MnOF2 (space group Cmc21)
functional: r2SCAN+rVV10
calculated band gap: 1.91 eV

ferric arsenate (FeAsO₄) (space group #152)
functional: r²SCAN
largest atomic moment: 3.73 μB
magnetisation: 0.00 T
lead of parallel spins over the best other order: -22 meV per magnetic atom
measured: FeAsO4 (P21/c): ordered moment = 4.01 μB (for Fe, 4.2 K, time-of-flight neutron powder diffraction)

Al₅Gd₃Pd (space group #189)
functional: PBE
net moment: 0.79 μB per atom

AlBaHSi (space group #156)
functional: r²SCAN
energy of formation: -0.54 eV per atom

Cr₄MnS₈V (space group #6)
functional: r²SCAN
density: 3.96 g/cm³
energy above competing phases: 52 meV/atom
cohesive energy: 4.33 eV/atom
states at Fermi level: 0.27 per eV per atom

vacancy-ordered double perovskite cesium hexabromoplatinate
functional: HSEsol
volume: 33.6 Å³ per atom

BeMgO₄Si (space group #82)
functional: DD-r2SCANH
excess of the least direct gap over the band gap by DD-r2SCANH: 0.50 eV

AuCl₃CsRb₃ (space group #221)
functional: r2SCAN+rVV10
energy of formation: -1.73 eV per atom

CuKO (space group #63)
functional: PBE
net moment: 0.00 μB per atom

KAl(SO4)2 (space group P-3)
functional: the Bethe-Salpeter equation (on r2SCAN's bands)
binding energy of the lowest singlet exciton by the Bethe-Salpeter equation: 1.367 eV
height of the lowest singlet exciton above the lowest triplet: 373.5 meV

rhombohedral K2LiAlF6 (space group R-3m)
functional: r²SCAN
bulk modulus: 52 GPa

CdCl₂OPb (space group #11)
functional: r²SCAN
net moment: 0.00 μB per atom